Calculated properties

compound; space group; case; functional; remark; result; measured
monoclinic Mn3NiCu2Al6; P2/m, monoclinic; under 1.5 GPa; DFT (PBEsol); -; "density of electronic states g(E) within roughly 0.4 eV on either side of the Fermi level 0.469 states/eV per atom; spin polarisation in the vicinity of the Fermi level -16.81 %; largest local spin magnetic moment μ_spin 2.094 μ_B"; -
γ-Nb5Si3; -; under 4 GPa; DFT (PBE); -; density of electronic states g(E) within roughly 0.4 eV on either side of the Fermi level 0.691 states/eV per atom; -
hexagonal Ti3AlC2; P6_3/mmc, hexagonal; -1.5% biaxial strain parallel to (0001); DFT (PBEsol); -; "density of electronic states g(E) within roughly 0.4 eV on either side of the Fermi level 0.333 states/eV per atom; ΔE vs. the undeformed cell 7.622 meV/atom; average in-plane normal stress (+ tensile, − compressive) -6.616 GPa"; -
HfZr2NbO8; Pmm2; -1.5% uniaxial strain along [100]; DFT (PBE); doubtful; density of electronic states g(E) within roughly 0.4 eV on either side of the Fermi level 0.259 states/eV per atom; -
monoclinic Ru2CoNiSi8; C2/m, monoclinic; +2% biaxial strain parallel to (001); DFT (LDA); -; density of electronic states g(E) within roughly 0.4 eV on either side of the Fermi level 0.249 states/eV per atom; -
trigonal W3PtS2Se6; P3m1, trigonal; sheared by +4.5% between the [1-100] and [0001] axes; DFT (r2SCAN); -; density of electronic states g(E) within roughly 0.4 eV on either side of the Fermi level 0.216 states/eV per atom; -
orthorhombic Nb8C5N; Cmmm, orthorhombic; -1.5% (010) biaxial strain, out-of-plane dimension fixed; DFT (LDA); -; "density of electronic states g(E) within roughly 0.4 eV on either side of the Fermi level 0.411 states/eV per atom; ΔE vs. the undeformed cell 13.60 meV/atom; average in-plane normal stress (+ tensile, − compressive) -12.06 GPa"; -
Hf5CuSn3; P63/mcm; at 2 GPa; DFT (r2SCAN); -; density of electronic states g(E) within roughly 0.4 eV on either side of the Fermi level 0.664 states/eV per atom; -
orthorhombic PdCo2B; Pnma, orthorhombic; -; WC; -; "density of electronic states g(E) within roughly 0.4 eV on either side of the Fermi level 0.945 states/eV per atom; spin polarisation in the vicinity of the Fermi level -59.97 %; largest local spin magnetic moment μ_spin 1.266 μ_B"; -
monoclinic Co3PtNi4Si4; Pm, monoclinic; sheared by +2.4% between the [010] and [100] axes; vdW-DF; -; density of electronic states g(E) within roughly 0.4 eV on either side of the Fermi level 0.621 states/eV per atom; -
rhombohedral PdFe; R-3m, rhombohedral; -; DFT (PBEsol); not the ground state; "density of electronic states g(E) within roughly 0.4 eV on either side of the Fermi level 1.162 states/eV per atom; largest local spin magnetic moment μ_spin 2.482 μ_B"; PdFe (CuAuI type, P4/mmm): ordered moment 2.85 μB (for Fe)
orthorhombic WTeO6; Pmmn, orthorhombic; -; DFT (PBE); doubtful; density of electronic states g(E) within roughly 0.4 eV on either side of the Fermi level 0.208 states/eV per atom; -
C14 Laves phase TiFe2; -; uniaxially strained by +3.6% along [0001]; DFT (PBE); doubtful; "density of electronic states g(E) within roughly 0.4 eV on either side of the Fermi level 1.145 states/eV per atom; spin polarisation in the vicinity of the Fermi level -8.25 %; largest local spin magnetic moment μ_spin 1.718 μ_B; ΔE vs. the undeformed cell 12.60 meV/atom; axial stress under uniaxial loading (tensile positive) 8.834 GPa"; TiFe2 (P63/mmc): ordered moment 1.4 μB (for Fe, the largest, on the 6h site, at 4 K)
monoclinic MnFe3; C2/m, monoclinic; uniaxially strained by +4.5% along [001]; RPBE; -; "density of electronic states g(E) within roughly 0.4 eV on either side of the Fermi level 1.149 states/eV per atom; largest local spin magnetic moment μ_spin 2.198 μ_B"; -
Au6In4SnBi; C2/m; -3.6% biaxial strain in the (010) plane; DFT (r2SCAN); -; density of electronic states g(E) within roughly 0.4 eV on either side of the Fermi level 0.385 states/eV per atom; -
1T'-MoTe2; -; -2.4% (001) biaxial strain, out-of-plane dimension fixed; DFT (LDA); -; "density of electronic states g(E) within roughly 0.4 eV on either side of the Fermi level 0.367 states/eV per atom; ΔE vs. the undeformed cell 17.45 meV/atom; average in-plane normal stress (+ tensile, − compressive) -4.971 GPa"; -
monoclinic Pt3Pd2Ni3Si4; Pm, monoclinic; uniaxially strained by +0.5% along [001]; DFT (PBE); -; "density of electronic states g(E) within roughly 0.4 eV on either side of the Fermi level 0.212 states/eV per atom; ΔE vs. the undeformed cell 0.161 meV/atom; axial stress under uniaxial loading (tensile positive) 0.778 GPa"; -
monoclinic VNb2TaO8; P2/m, monoclinic; -1.5% biaxial strain parallel to (100); DFT (PBE); doubtful; "density of electronic states g(E) within roughly 0.4 eV on either side of the Fermi level 0.439 states/eV per atom; largest local spin magnetic moment μ_spin 1.506 μ_B; ΔE vs. the undeformed cell 3.976 meV/atom; average in-plane normal stress (+ tensile, − compressive) -3.484 GPa"; -
cubic CrTe2; Pa-3, cubic; spin-restricted; LAK; doubtful; density of electronic states g(E) within roughly 0.4 eV on either side of the Fermi level 1.090 states/eV per atom; -
trigonal Sn3NbS5Se3; P3m1, trigonal; -; optB88-vdW; -; density of electronic states g(E) within roughly 0.4 eV on either side of the Fermi level 0.487 states/eV per atom; -
C14 HfFe2; -; -; DFT (PBEsol); -; "density of electronic states g(E) within roughly 0.4 eV on either side of the Fermi level 0.918 states/eV per atom; spin polarisation in the vicinity of the Fermi level -6.31 %; largest local spin magnetic moment μ_spin 1.738 μ_B"; -
AuCuSn2; R3; -; DFT (PBEsol); -; density of electronic states g(E) within roughly 0.4 eV on either side of the Fermi level 0.372 states/eV per atom; -
monoclinic Hf3ZrN4; C2/c, monoclinic; -; PBE+SOC; -; density of electronic states g(E) within roughly 0.4 eV on either side of the Fermi level 0.285 states/eV per atom; -
Sr3Zr2NbO9; P-3m1; -; DFT (r2SCAN); -; density of electronic states g(E) within roughly 0.4 eV on either side of the Fermi level 0.199 states/eV per atom; -